DFT results

SrZnBiH in P3m1; optPBE-vdW; formation energy: -0.54 eV/atom
FeCo<sub>3</sub>Si<sub>2</sub> in C2/m; PBEsol; density of states within about 0.2 eV of the Fermi level: 0.900 states/eV per atom; spin polarisation near the Fermi level: -35.17 %; largest spin moment on one atom: 2.436 μB
BaMgAuSi<sub>2</sub> in I-4m2; AM05; lowest optical phonon at the zone centre (negative if imaginary): 78.66 cm⁻¹
Cs<sub>4</sub>Au<sub>2</sub>AsP in Amm2, uniaxial strain ε = -0.8% along [100]; PET-OMAD-S (machine-learned potential); volume: 34.0 Å³/atom
Nb<sub>3</sub>Si<sub>2</sub> in P4/mbm; HSE06; volume: 15.7 Å³/atom
NbWIrCu in Pmm2; LDA; volume: 14.3 Å³/atom
Ni<sub>8</sub>CuAu<sub>3</sub> in P-6m2; PBEsol+DMFT; largest lasting moment of a d shell in the paramagnet: 0.440 μB; largest instantaneous moment of a d shell: 1.034 μB; mass enhancement of the quasiparticles: 2.660
SrLaCuS<sub>3</sub> in Cmcm; PBEsol; calculated smallest direct gap: 1.528 eV [measured: SrLaCuS3 (alloy, Pnma): band gap 1.86 eV (diffuse reflectance)]